DFT results

Compound	Space group	System	Functional	Remark	Result	measured
Y2CI2	R-3m	sheet, 2 layers	HSE06+D3	-	electron effective mass 0.34 mₑ	-
(100) KNa4I5 surface	Immm	6.9 Å film	DFT-PBEsol	-	specific surface energy 0.23 J m⁻²	-
TaFeP	Pnma	-	rSCAN	doubtful: it includes the strain energy of another functional's geometry	enthalpy of formation -0.75 eV per atom	-
Ag4CoIr3Te8	R-3m	-	MACE-MPA-0 (machine-learned potential)	doubtful: the cell and its end members may not have kept one structure	energy of mixing ΔE_mix (reference states: AgIrTe2 and AgCoTe2, both in space group R-3m) 12.30 meV/atom	-
TaNb6In	Pm-3	neutral Nb antisite on the Ta site, 32-atom cell	DFT-r2SCAN	-	average nearest-neighbor outward relaxation at the defect site 0.005 Å; largest displacement magnitude among host-lattice atoms 0.007 Å	-
Hg2Ge2P3As	C2	-	DFT-PBEsol	-	enthalpy of formation 0.00 eV per atom	-
(11-20) Mg2STe surface	R3m	6.4 Å film	WC	doubtful: it includes the strain energy of another functional's geometry	specific surface energy 0.47 J m⁻²	-
BeAg2SiTe3Se	P1	-	DFT-r2SCAN	-	enthalpy of formation -0.26 eV per atom	-
cubic perovskite BaSnO3	-	Lu replacing Sn, 1 in 8	BEEF-vdW	doubtful	net μ_spin per cell 0.002 Bohr magnetons; maximum atom-resolved spin moment 0.000 Bohr magnetons	-
V4C2PS	P-6m2	B substituting for C, 1 in 8	r²SCAN+D3(BJ)-ATM	-	electronic density of states near the Fermi level (within about 0.4 eV) 0.549 states/eV per atom	-
MoCo2Ni	I-4m2	-	optB86b-vdW	doubtful: it includes the strain energy of another functional's geometry	enthalpy of formation -0.02 eV per atom	-
Zn4SiGe3O12	R3	-	DFT-r2SCAN	-	enthalpy of formation -1.83 eV per atom	-
V	Im-3m	(111) surface, 12.0 Å film	DFT (LDA)	-	work function Φ 4.09 eV	V (Im-3m): work function = 4.1 eV (W0 in W = W0 + alpha T, extrapolated to 0 K, thermionic emission)
CoNi2	-	(001) film, about 10 Å thick, with Ru for the outermost Ni	DFT-r2SCAN	-	electronic density of states near the Fermi level (within about 0.2 eV) 0.842 states/eV per atom; spin polarization near the Fermi level -64.00 %; maximum atom-resolved spin moment 2.079 Bohr magnetons	-
SrWO4	C2/c	Ni substituting for W, 1 in 4	DFT-HSE06	-	calculated width of the largest electronic gap close to EF 2.061 eV; calculated occupied-unoccupied gap 1.607 eV; net μ_spin per cell 4 Bohr magnetons; maximum atom-resolved spin moment 1.186 Bohr magnetons	-
MgZnCdSe2Te	Cmc21	-	PBEsol+D3	-	electron effective mass 0.11 mₑ	-
Cu2HfSSe2	C2/m	-	DFT-r2SCAN	-	volume 20.2 A^3/atom	-
Sr2CaI6	C2/m	sheet, 2 layers	DFT (LDA)	-	valence band maximum below the vacuum level 6.93 eV	-
Ag2CdSnS4	Pm	neutral vacancy on the Ag sublattice (site 1 of 2), 32-atom cell	DFT-HSE06	-	calculated width of the largest electronic gap close to EF 0.563 eV; calculated occupied-unoccupied gap 0.000 eV	-
(10-11) BaCa2P2 surface	P-3m1	7.2 Å film	r²SCAN+D3(BJ)-ATM+SOC	-	E_vac − E_CBM 1.42 eV	-
(001) Sr5Se4Te surface	I4/m	9.4 Å film	HSEsol	-	calculated energy gap 2.97 eV	-
spinel MgTi2O4	-	Mn replacing Ti, 25% Mn	PBEsol+U	-	electronic density of states near the Fermi level (within about 0.4 eV) 0.212 states/eV per atom; spin polarization near the Fermi level 93.93 %; net μ_spin per cell 6.998 Bohr magnetons; maximum atom-resolved spin moment 4.423 Bohr magnetons	-
TaNi3	P63/mmc	-	r²SCAN+rVV10	-	volume 11.9 A^3/atom	TaNi3 (Pmmn): volume = 12.34 Å³/atom (diffraction)
ZrTiCu	P4/nmm	Ag replacing Ti, 1 in 8	DFT-r2SCAN	-	ΔE_sub 1.36 eV	-